First-principles data

ZnSiS₃ in R3m, rhombohedral; PBE+D3(BJ); atomic volume: 18.3 Å^3/atom
IrPt₄ in I4/m, tetragonal; PBE; atomic volume: 15.4 Å^3/atom
MgSn2O3 in P21/m; PBE; atomic volume: 19.0 Å^3/atom
ordered Hf₀.₇₅Zr₀.₂₅O₂ in P4̄2m, tetragonal; PBEsol; atomic volume: 10.9 Å^3/atom
In12P6As3BiSb2 in P1; PET-OMat-S (machine-learned potential); atomic volume: 29.9 Å^3/atom
InAlO3 in R32; LDA; atomic volume: 10.3 Å^3/atom
ordered Ga₀.₈Al₀.₂P in R3m, rhombohedral; LDA; atomic volume: 19.7 Å^3/atom
W₂Ag in Fmmm, orthorhombic; MACE-MPA-0 (machine-learned potential); atomic volume: 16.4 Å^3/atom
ordered InSe₀.₅S₀.₅ in Pmn2₁, orthorhombic; PET-OMat-S+D3(BJ) (machine-learned potential) (remark: doubtful: it relaxed to a cell whose proportions differ from the given one's by over 8%); atomic volume: 24.5 Å^3/atom
TaNbN in P4/nmm, tetragonal; PET-MAD-S 1.6 (machine-learned potential); atomic volume: 13.0 Å^3/atom
α-manganese telluride in P6₃/mmc, hexagonal; PET-OMat-S (machine-learned potential) (remark: not the ground state); atomic volume: 23.3 Å^3/atom [observed: volume = 25.20 Å³/atom (diffraction)]
Ba₂TiNbO₆ in Fm3̄m, cubic; PBEsol; atomic volume: 13.1 Å^3/atom
SrCaPCl in P4/mmm; MACE-MPA-0+D3(BJ) (machine-learned potential); atomic volume: 26.5 Å^3/atom
purple plague (AuAl₂) in Fm3̄m, cubic; MACE-MPA-0 (machine-learned potential); atomic volume: 18.5 Å^3/atom [observed: volume = 18.00 Å³/atom (diffraction)]
diamond-cubic germanium in Fd3̄m, cubic; LDA; atomic volume: 22.3 Å^3/atom [observed: volume = 22.64 Å³/atom (298 K, diffraction)]
Hg4TeSe3 in P-43m; PET-OMAD-S (machine-learned potential); atomic volume: 30.3 Å^3/atom
rock-salt lead telluride; MACE-MPA-0 (machine-learned potential); atomic volume: 35.4 Å^3/atom [observed: volume = 33.60 Å³/atom (diffraction)]
ordered InSb₀.₂₅P₀.₇₅ in P4̄3m, cubic; LDA; atomic volume: 26.9 Å^3/atom
CsTlTiF₆ in P3m1, trigonal; PBEsol; atomic volume: 18.0 Å^3/atom
ZrTi₂N₃ in Immm, orthorhombic; PBE; atomic volume: 10.5 Å^3/atom
ScBSO2 in Cc; r2SCAN; atomic volume: 12.4 Å^3/atom
ZrMoN₂ in P6̄m2, hexagonal; PET-MAD-S 1.6 (machine-learned potential); atomic volume: 11.1 Å^3/atom
Cs₂Pb₂BrCl₅ in I4/mmm, tetragonal; PET-OMAD-S+D3(BJ) (machine-learned potential); atomic volume: 35.0 Å^3/atom
Ta₂NbC₃ in Immm, orthorhombic; PET-MAD-S 1.6 (machine-learned potential); atomic volume: 11.2 Å^3/atom